Calculations on ferroelectric sodium nitrite with LDA (remark: without LO-TO splitting) yield a highest Γ-point phonon frequency of 1365 cm^-1. As measured, it has a highest zone-centre phonon of 1327 cm⁻¹ (powder, Raman).
With PBE, we obtain for Hf₃P₂S₃ (space group P-62m) ((0001) in-plane biaxial strain of -0.5%) a lattice constant a of 7.077 Å, a c lattice constant of 3.575 Å, a mass density of 7.427 g/cm^3, an avg. NN distance rNN of 2.562 Å, a shortest Hf–X distance (X in the first shell) of 2.481 Å and a first-shell Hf bond distance (max.) of 2.803 Å.
Calculations on GeSi2O6 (space group C222) with rigid-ion Morse (force field) yield a mean atomic volume of 14.9 Å³/atom.
Calculations on Ge₂InSbTe₅ (space group P3m1) with rev-vdW-DF2 yield a computed band gap of 0.00 eV.
Calculations on Co₃GeSi₂Ti₃ (space group P-6) (under uniaxial strain of -1.2% in the [1-100] direction) with LDA yield a mean atomic volume of 12.4 Å³/atom.
With LDA, we obtain for CuPt-ordered InGaSb2 (space group R3m) a mean atomic volume of 31.0 Å³/atom.
Calculations on Al₇Ni (space group I4/mmm) ((001) in-plane biaxial strain of +3.6%) with PBE yield a density of states within about 0.2 eV of the Fermi energy of 0.341 states/eV per atom.
With SevenNet-l3i5 (machine-learned potential), we obtain for CsBiF4 (space group R-3m) (remark: without LO-TO splitting) a highest Γ-point phonon frequency of 422 cm^-1.
Calculations on CrHfN₃Zr (space group I4mm) with MACE-MPA-0 (machine-learned potential) yield a bulk modulus K of 241 GPa.
Calculations on InGaAlP3 (space group Imm2) with GFN1-xTB (tight binding) (remark: without LO-TO splitting) yield a highest Γ-point phonon frequency of 380 cm^-1.
With GLLB-SC, we obtain for Ti2PdPtGeSi (space group Pmm2) a computed direct gap Eg,dir of 1.104 eV.
With GW (G₀W₀@PBE), we obtain for rutile GeO2 (space group P42/mnm) (at 8 GPa) a computed band gap of 4.57 eV. In the lab, GeO2 (rutile, P42/mnm) at ambient pressure shows a band gap of 4.6 eV.
With LDA, we obtain for ThCr2Si2-type As₂BaNi₂ ((001) in-plane biaxial strain of +1.5%) a mean atomic volume of 18.9 Å³/atom.
With B3LYP, we obtain for HfO2 (space group P42/nmc) (+1.6% uniaxial strain along [100]) a computed direct gap Eg,dir of 6.618 eV. In experiments on unstrained HfO2 (phase not stated), the smallest direct gap is 5.9 eV.
With MACE-MPA-0 (machine-learned potential), we obtain for CuMnP (space group P-62m) a GH of 41.24 GPa, a Hill-averaged Young's modulus of 101.8 GPa, a C11 of 114.7 GPa, a C12 of 33.81 GPa, a C13 of 38.62 GPa and a C33 of 122.2 GPa.
Calculations on ScGaN2 (space group P3m1) with r2SCAN yield a computed direct gap Eg,dir of 2.807 eV.